- Ru3Ag2Co7 (No. 156): BEEF-vdW (remark: doubtful: it includes the strain energy of another functional's geometry) energy of formation 0.26 eV/atom
- Cs2InCl5 (No. 123), uniaxial strain ε = +1% along [100]: HSE06 mean electron mass 0.63 m_e
- CdPb4Te2Se3 (No. 8): GFN1-xTB (tight binding) (remark: without LO-TO splitting) top optical phonon 168 cm-1
- Zr4N3 (No. 160), (0001) plane strained biaxially by -0.8%: LAK (remark: doubtful: the average over energy may be far from the value at the Fermi level itself, and can even change the other way) density of states within about 0.2 eV of the Fermi level 0.641 states/eV per atom
- Tl-2212 (Ba2CaCu2Tl2O8): SG4 volume 14.5 Å³/atom; vs measured: volume 14.52 Å³/atom (diffraction)
- PbSn2Zn2Te5 (I4mm): r2SCAN-L (remark: doubtful: it includes the strain energy of another functional's geometry) energy of formation -0.24 eV/atom
- Ti5Pb3 (No. 193), uniaxial ε_[0001] = +2.4%, ε_⊥ = 0: mBEEF density of states within about 0.4 eV of the Fermi level 0.982 states/eV per atom
- Au2CdSiSe4 (No. 31): TASK theoretical band gap 1.88 eV
- H4NiO2Br2 (C2/m): LDA+U largest spin moment on one atom 1.679 μB
- PdPbF6 (R-3m): PBEsol volume 13.3 Å³/atom
- In4Al2P5As (P3m1), -1.6% biaxial strain in the (0001) plane: HSE06 theoretical band gap 1.55 eV
- Li2CuSbS4 (No. 7): LDA theoretical band gap 0.92 eV